DFT results

FeWCl6 (Cc) | r²SCAN+rVV10 | formation energy -1.12 eV/atom
Tl2SiF6 (Fm-3m) | DFT-r2SCAN | volume 16.7 Å³/atom
RbTl$_{2}$Br$_{3}$ (P$\bar{3}$m1) | r²SCAN+rVV10 | magnetic moment 0.00 μB/atom
KLiTe (P4/nmm) | DFT-PBE | formation energy -1.09 eV/atom
LiTl$_{2}$YCl$_{6}$ (Fm$\bar{3}$m) | DFT-HSE06 | theoretical least direct gap 5.33 eV
Hf2VW3 (R-3m) | DFT-PBE | density 14.87 g/cm³ | energy above competing phases -34 meV/atom | cohesive energy 7.39 eV/atom | states at Fermi level 0.51 per eV per atom
Mn$_{4}$WS$_{8}$ (Cm) | DFT-r2SCAN | density 4.25 g/cm³ | energy above competing phases 125 meV/atom | cohesive energy 4.21 eV/atom
LiNiMn$_{2}$F$_{7}$ (P$\bar{1}$) | DFT-HSE06 | formation energy -2.80 eV/atom
Na$_{2}$TiGeO$_{5}$ (P4/nmm) | DFT-r2SCAN | density 3.61 g/cm³ | energy above competing phases -12 meV/atom | cohesive energy 5.21 eV/atom [lab value: density 3.56 g/cm³ (single crystal, X-ray density, X-ray diffraction)]
Cs2SiH6 (Fm-3m), start: HSE06 | derived from G₀W₀@HSE06 | widening of HSE06's gap by G0W0 1.70 eV
2H-zinc sulfide | DFT-r2SCAN | shear modulus 35 GPa | Young's modulus 92 GPa [lab value: shear modulus 33.3 GPa (single crystal), Young's modulus 87.3 GPa (single crystal)]
phosphorus tetroxide (C2/c) | r²SCAN+rVV10 | magnetic moment 0.00 μB/atom
HgAl$_{2}$Te$_{4}$ (Cmce) | r²SCAN+rVV10 | volume 33.6 Å³/atom
Zr$_{2}$NiPd (Amm2) | DFT-r2SCAN | volume 17.9 Å³/atom
K2HgSe2 (Ibam) | r²SCAN+rVV10 | formation energy -0.98 eV/atom
antifluorite potassium oxide | DFT-HSE06 | theoretical least direct gap 3.78 eV